Computed values

- PbCO3 (R32): GGA-PBEsol volume 14.8 Å^3/atom [experimental value: PbCO3 (Pnma): volume 13.54 Å³/atom (diffraction)]
- calcium rhodium cobalt phosphide (CaRhCoP2) (#119): GGA-PBEsol volume 14.5 Å^3/atom
- CdSnAsSb (Cm): r²SCAN volume 31.7 Å^3/atom
- VRh (P4/mmm): MACE-MPA-0 (machine-learned potential) volume 13.7 Å^3/atom [experimental value: volume 13.58 Å³/atom (diffraction)]
- ScTlGeCl6 (#149): HSE volume 31.2 Å^3/atom
- Mn4NiPd5Cu2 intermetallic (#139): r²SCAN volume 14.0 Å^3/atom
- Lu5Sc3C6 (P1): PET-OMat-S (machine-learned potential) volume 15.2 Å^3/atom
- bismuth indium telluride (BiInTe3) (#8): rev-vdW-DF2 volume 33.1 Å^3/atom